[PBEsol] Na2H2OS (space group Pm, no. 6): formation energy from the elements = -1.00 eV/atom
[RPBE] TiSi3O8 (space group I-42d, no. 122), I212121 order (remark: doubtful: it includes the strain energy of another functional's geometry): formation energy from the elements = -2.56 eV/atom
[MACE-MPA-0 (machine-learned potential)] Ba2Hf2O5S (space group Pmmm): formation energy from the elements = -3.10 eV/atom
[rSCAN] TaW2N3 (space group R32): formation energy from the elements = -0.61 eV/atom
[r²SCAN+rVV10] BVCSi (space group R3m) (remark: doubtful: it includes the strain energy of another functional's geometry): formation energy from the elements = -0.01 eV/atom
[SevenNet-l3i5+D3(BJ) (machine-learned potential)] Si11GeN16 (space group P1): formation energy from the elements = -1.16 eV/atom
[SCAN] Mg2Cd3STe4 (space group Cm, no. 8) (remark: doubtful: it includes the strain energy of another functional's geometry): formation energy from the elements = -0.75 eV/atom
[PBEsol] KPbAs (space group P63/mmc, no. 194): formation energy from the elements = -0.14 eV/atom
[LDA] TiReS4, sheet (remark: doubtful: it includes the strain energy of another functional's geometry): formation energy from the elements = -1.03 eV/atom
[PBE] ZrGeSiO6 (space group P2, no. 3): formation energy from the elements = -2.48 eV/atom
[LDA] MnCoPt2 (space group Pmmm, no. 47) (remark: doubtful: it includes the strain energy of another functional's geometry): formation energy from the elements = -0.14 eV/atom
[rev-vdW-DF2] CdSnO2 (space group P4mm, no. 99): formation energy from the elements = -1.12 eV/atom
[LDA] Cs2FeAsI (space group Ima2, no. 46): formation energy from the elements = -0.50 eV/atom
[PET-OMat-S (machine-learned potential)] Cs3BiSbBr9 (space group P3m1, no. 156): formation energy from the elements = -1.38 eV/atom
[r2SCAN] ordered Mg0.75Zn0.25O (space group Cm, no. 8) (remark: doubtful: it includes the strain energy of another functional's geometry): formation energy from the elements = -2.61 eV/atom
[PET-OMat-S (machine-learned potential)] cobalt aluminide (space group P-6m2, no. 187): formation energy from the elements = -0.33 eV/atom; vs lab value: CoAl (Pm-3m): formation enthalpy = -26.4 kcal/mol (298 K)
[PBEsol] ZrGeO4 (space group Cmmm): formation energy from the elements = -2.56 eV/atom
[revPBE] TaHfC2 (space group P4/mmm, no. 123): formation energy from the elements = -0.83 eV/atom
[MACE-MPA-0 (machine-learned potential)] AlGaMgSe4 (space group R3m, no. 160): formation energy from the elements = -0.77 eV/atom
[MACE-MPA-0 (machine-learned potential)] LiCd7 (space group P-6m2, no. 187): formation energy from the elements = -0.05 eV/atom
[revPBE] ScGaO3 (space group Pm-3m, no. 221): formation energy from the elements = -1.49 eV/atom
[PBE] gallium phosphide (space group I-4m2, no. 119): formation energy from the elements = 0.06 eV/atom; vs lab value: GaP (sphalerite, F-43m): formation enthalpy = -24.4 kcal/mol (298 K, dissociation pressure)
[PET-OMat-S (machine-learned potential)] CoCu (space group Fd-3m, no. 227): formation energy from the elements = 0.13 eV/atom
[revPBE] tetragonal tungsten trioxide (space group P4/ncc, no. 130): formation energy from the elements = -2.06 eV/atom; vs lab value: WO3 (P21/c): formation enthalpy = -842.9 kJ/mol